First-principles data

| formula | space group | case | lab value | theory | remark | cell volume per atom [A^3/atom] |
|---|---|---|---|---|---|---|
| TiOs₂Sn | No. 225 | - | - | HSEsol | - | 15.1 |
| HfSnS₄ | No. 164 | superlattice with a 1 + 1 repeat | - | PET-MAD-S 1.6+D3(BJ) (machine-learned potential) | - | 22.7 |
| SrCu₂O₃ | No. 59 | uniaxially strained by -1% along [001] | - | PBEsol | - | 12.9 |
| Ge₂SiC | No. 25 | under biaxial strain of +1.5% in the (001) plane | - | r²SCAN | doubtful: the k-mesh, or the interpolation on it, may be too coarse | 16.2 |
| Sc₃InS₆ | No. 146 | - | - | LDA | - | 20.3 |
| Pt3Cu2 | R-3m | - | - | mBEEF | - | 13.5 |
| RhNiCuSn | F-43m | - | - | AM05 | - | 13.7 |
| Cu₄Ni₂Sn₃Sb₃ | No. 155 | - | - | PET-OMat-S (machine-learned potential) | - | 18.7 |
| Zr₂PdSb₃ | No. 115 | under biaxial strain of -1.5% in the (001) plane | - | r²SCAN | - | 22.2 |
| CaHf2Pt3 | P4/mmm | - | - | MACE-MPA-0 (machine-learned potential) | - | 20.0 |
| Mg₂In₂O₅ | No. 160 | - | - | PBEsol | - | 13.0 |
| rhombohedral aluminum carbide | No. 166 | under biaxial strain of +1% in the (101̄0) plane | unstrained Al4C3 (R-3m): volume = 11.42 Å³/atom (diffraction) | PET-OMAD-S (machine-learned potential) | - | 11.7 |
| VZr₂Se₃S₃ | No. 1 | - | - | rVV10 | - | 22.9 |
| ZnTe (zinc telluride) | No. 136 | - | ZnTe (F-43m): volume = 28.22 Å³/atom (diffraction) | Stillinger-Weber (force field) | - | 31.3 |
| SrAgIn₂ | No. 160 | - | - | optB88-vdW | - | 28.7 |
| ZnAs (zinc monoarsenide) | No. 61 | - | volume = 19.46 Å³/atom (100 K, diffraction) | PBEsol | - | 19.0 |